Computed values

Crystal & Space group & Case & Method & Remark & Result & experiment \\
\hline
orthorhombic WNb2Si6 & C222 & - & HSE06 & - & volume 14.0 Å³/atom & - \\
rhombohedral K3PS3 & R3m & - & HSE06 & - & calculated smallest direct gap 3.876 eV & - \\
L12 SnPd3 & - & - & WC & - & calculated band gap 0.00 eV & - \\
rhombohedral Pb7STe6 & R-3m & - & PET-OMAD-S (machine-learned potential) & - & shear modulus (Hill average) 20.58 GPa; Young's modulus (Hill average) 53.25 GPa; elastic constant C11 70.57 GPa; elastic constant C12 23.11 GPa; elastic constant C13 36.62 GPa; elastic constant C33 53.51 GPa & - \\
tetragonal NiAgFe & I4mm & - & PBEsol+SOC & - & calculated band gap 0.00 eV & - \\
monoclinic Al2GaB2N5 & Cm & +3.6% [001]/[010] shear strain & PBEsol & - & lowest optical phonon at the zone centre (negative if imaginary) 172.9 cm⁻¹ & - \\
tetragonal RuCrZrTi & P4mm & - & OFR2 & - & magnetic moment 0.39 μB/atom & - \\
hexagonal ordered MoSe1.5Te0.5 & P-6m2 & - & HSE06+D3(BJ) & - & lowest optical phonon at the zone centre (negative if imaginary) 24.41 cm⁻¹ & - \\
tetragonal NaRbSe & P4/nmm & - & PBEsol & - & volume 30.3 Å³/atom & - \\
rhombohedral AgScSSe & R3m & - & r²SCAN-L & - & formation energy -1.31 eV/atom & - \\
Ga2MoWO8F2 & P-4m2 & - & r²SCAN & - & calculated smallest direct gap 3.718 eV & - \\
orthorhombic CuSr2 & Pnnm & using the Sr2Au cell parameters & r²SCAN & - & lowest optical phonon at the zone centre (negative if imaginary) 31.75 cm⁻¹ & - \\
trigonal Mg4Hg2SeTe5 & P3m1 & - & r²SCAN & - & lattice constant a 4.556 Å; lattice constant c 22.22 Å; density 5.052 g/cm³; mean distance to the nearest neighbour 2.756 Å; shortest distance from Te to its first shell of neighbours 2.784 Å; longest distance from Te to its first shell of neighbours 2.844 Å & - \\
orthorhombic-II HfO2 & - & (001) plane strained biaxially by -1.2% & r²SCAN & without LO-TO splitting & highest zone-center phonon 713 cm-1 & unstrained HfO2 (P21/c): highest zone-centre phonon = 773 cm⁻¹ (Raman scattering) \\
rhombohedral AlLaO3 & - & uniaxially strained by -0.8% along [0001] & PET-OMAD-S (machine-learned potential) & - & mean lattice thermal conductivity at 300 K 7.045 W/(m K); lattice thermal conductivity across the c axis at 300 K 6.377 W/(m K); lattice thermal conductivity along the c axis at 300 K 8.383 W/(m K); mean lattice thermal conductivity at 300 K with a single isotope of each element 7.051 W/(m K) & unstrained AlLaO3 (R-3c): thermal conductivity = 0.32 W/(cm K) (single crystal, substrate at superconducting YBCO bolometer operating temperature), thermal conductivity = 11.5 W/(m K) (295 K, dc heated bar) \\
orthorhombic Zn3Pt & Pmm2 & - & r²SCAN+SOC & - & density of states within about 0.2 eV of the Fermi level 0.296 states/eV per atom; mean Fermi velocity 9.069 10⁵ m/s & - \\